First-principles data

RuAsTe (P21/c), (11-1) surface | r²SCAN+rVV10 | surface energy: 1.4 J/m2
Ca3ScGe4 (Pm) | the learned potential PET-MAD, at its own relaxed structure and not DFT's | volume in a learned potential, at its own relaxed structure: 23.12 Å³ per atom | formation energy in a learned potential, at its own relaxed structures: -0.744 eV per atom | energy above rivals in a learned potential, at its own relaxed structures: 55 meV per atom
tetragonal LiMgTa$_4$O$_{12}$ (I4$_1$md) | r2SCAN meta-GGA | net moment: 0.0 μB/atom
hexagonal Bi$_2$Ge$_6$O$_{15}$ (P6$_3$/m) | r2SCAN meta-GGA | net moment: 0.0 μB/atom
tetragonal YPd$_2$P$_2$ (I4/mmm), (103) slab | r²SCAN+rVV10 | surface energy: 1.1 J/m2
rhombohedral Hg$_2$CdZnS$_4$ (R3m) | r²SCAN+rVV10 | density: 6.16 g/cm³ | cohesive energy: 2.61 eV/atom
BaThI6 (P-31c) | HSE06 hybrid DFT | theoretical band gap: 4.2 eV
tetragonal Tl$_2$Cu$_9$Se$_6$ (P422) | r2SCAN meta-GGA | volume: 19 Å³/atom
α-ThCl$_4$ | r2SCAN meta-GGA | energy of formation: -2.5 eV/atom; vs measured: formation enthalpy = -1186.8 kJ/mol (tetragonal, 298 K)
calcium ferrite-type CaAl$_2$O$_4$ (Pnma) | r2SCAN meta-GGA | density: 3.99 g/cm³ | energy above competing phases: 31 meV/atom | cohesive energy: 6.24 eV/atom; vs measured: CaAl2O4 (monoclinic, P21/c): density = 2.98 g/cm³ (298 K)
cubic K$_3$AsSe$_3$ (P2$_1$3) | r²SCAN+rVV10 | energy of formation: -1.1 eV/atom
rhombohedral MgSnO$_3$ (R3c) | r²SCAN+rVV10 | mean electron mass: 0.33 m_e
orthorhombic CsLuMgSe$_3$ (Cmcm) | r²SCAN+rVV10 | energy of formation: -1.8 eV/atom
tetragonal NpO$_3$ (I4/mcm) | HSE06 hybrid DFT | theoretical band gap: 3.5 eV
aluminum-doped 4H-SiC with a doping concentration of 10^17 cm⁻³, annealed at 1200 °C after growth at 1400 °C, an anion share of 1 and a hydrogen pressure of 10^−1 bar | VASP (PBEsol with hybrid band edges) (remark: hydrogen from H2 or its compound with the anion, whichever gives it the lower chemical potential) | log10 of the holes per cm³: 15.26 | supersaturation: -1.24 eV
tetragonal LiPr$_2$Ni$_2$ (P4/mbm), (100) slab, no spin | r2SCAN meta-GGA | surface energy: 0.9 J/m2
monoclinic OsPS (P2$_1$/c) | r2SCAN meta-GGA | theoretical least direct gap: 1.84 eV
BaAu5 (P6/mmm), compare: elements | RPBE | volume in RPBE: 23.66 Å³ per atom | formation energy in RPBE: -0.463 eV per atom; vs measured: volume = 21.23 Å³/atom (diffraction)
hexagonal Tb$_2$ThAl$_6$ (P6/mmm) | r2SCAN meta-GGA | volume: 22 Å³/atom
CdP2O6 (I-4) | DFT-LDA | net moment: 0.0 μB/atom
orthorhombic KHF$_2$ (Pnnm), (201) slab | r²SCAN+rVV10 | surface energy: 0.3 J/m2
tetragonal Au2Th3Ba(110) surface (P4/mmm) | r2SCAN meta-GGA | surface energy: 0.9 J/m2
rhombohedral Sr$_2$BiGaO$_6$ (R$\bar{3}$) | HSE06 hybrid DFT | theoretical least direct gap: 1.95 eV
Nb3Si (Pm-3m) | r2SCAN meta-GGA | density: 7.61 g/cm³ | energy above competing phases: 210 meV/atom | cohesive energy: 6.27 eV/atom | states at Fermi level: 1.02 per eV per atom; vs measured: Nb3Si (Ti3P type, P42/n): density = 7.53 g/cm³
tetragonal ZrPd$_2$ (I4/mmm) | r2SCAN meta-GGA | net moment: 0.0 μB/atom
tetragonal CsPb2Br5 (I4/mcm) | r²SCAN+rVV10 | volume: 33 Å³/atom
orthorhombic PdAg$_2$S (Cmcm) | r2SCAN meta-GGA | volume: 17 Å³/atom
Hf3Te2 (I4/mmm) | r²SCAN+rVV10 | barrier to sliding: 7.36 meV/Å² | barrier to sliding, at the harder gap if there are two: 7.36 meV/Å²
rhombohedral TlAlO$_2$ (R32) | an optimally tuned hybrid (PBE-based, with a spin-orbit correction) | theoretical excess of the least direct gap over the band gap, by the optimally tuned hybrid: 0.34 eV
BaGaGe (P63/mmc) | r²SCAN+rVV10 | density: 5.68 g/cm³ | energy above competing phases: -6 meV/atom | cohesive energy: 3.77 eV/atom | states at Fermi level: 0.41 per eV per atom
tetragonal MgAl$_2$Te$_4$ (I$\bar{4}$) | r²SCAN+rVV10 | energy of formation: -0.7 eV/atom
hexagonal SrAgBi (P6$_3$/mmc) | GGA-PBEsol | energy of formation: -0.6 eV/atom